Formula, Space group, Case, Theory, V/N [Å^3/atom], experimental value
V2Cr2GaSnC2, P-3m1, "superlattice, 2/2 stacking", DFT-PBEsol, 12.0, -
Eu2Li2Te2HF, P21/m, "superlattice, 2/2 stacking", DFT-PBEsol, 20.1, -
Pd2NiPtSi2, P-4m2, 1 + 1 superlattice, r2SCAN+rVV10, 13.6, -
GdNiGe, P63/mmc, -, DFT-PBEsol, 18.1, -
Cu2CrSbTe4, R-3m, "superlattice, 2/2 stacking", DFT-r2SCAN, 31.1, -
ordered Hf0.5Zr0.5NiAuSi2, P-4m2, "superlattice, 1/1 stacking", DFT-HSE06, 15.1, -
ZrPtSi2, Cmcm, -, r2SCAN+SOC, 16.4, -
NiAs-type AlAs, P63/mmc, -, DFT-r2SCAN, 18.1, AlAs (F-43m): volume = 22.67 Å³/atom (diffraction)
ordered RuPSe0.5S0.5, P-1, "superlattice, 4/4 stacking", SevenNet-l3i5 (machine-learned potential), 16.0, -
HfInN2, P4/mmm, "superlattice, 1/1 stacking", PET-OMat-S (machine-learned potential), 12.6, -
TiW2N, P4/nmm, -, HSEsol, 12.6, -
Li2YAg, F-43m, -, DFT-r2SCAN, 21.1, -
Ta4ReWMnCr, Pmm2, "superlattice, 3/3 stacking", DFT-r2SCAN, 15.5, -
AuZn3, I4/mmm, -, DFT-r2SCAN, 14.8, AuZn3 (Pm-3n): volume = 15.43 Å³/atom (diffraction)
ordered TaMo1.5W1.5, Pmmn, "superlattice, 2/2 stacking", DFT-r2SCAN, 16.2, -
YbPt2As2, Fmmm, -, DFT-PBEsol, 18.8, -
Ta2WTi, P4/mmm, -, PET-OMat-S (machine-learned potential), 17.4, -
CoGe, Pnma, -, DFT-r2SCAN, 12.8, -
ordered Fe3Al0.5Ga0.5, Pmmn, "superlattice, 2/2 stacking", PET-OMat-S (machine-learned potential), 11.8, -
MnFePt2Ni4, P-4m2, "superlattice, 1/1 stacking", DFT-PBEsol, 12.0, -
MgSnO3, Cmcm, -, DFT-HSE06, 10.8, -
DyVO4, I41/amd, -, MACE-MPA-0 (machine-learned potential), 13.9, volume = 13.34 Å³/atom (diffraction)
NiAs-type TiSe, P63/mmc, -, DFT (LDA), 16.1, volume = 17.06 Å³/atom (diffraction)
K6OS2, P-3m1, -, DFT-PBEsol, 26.2, -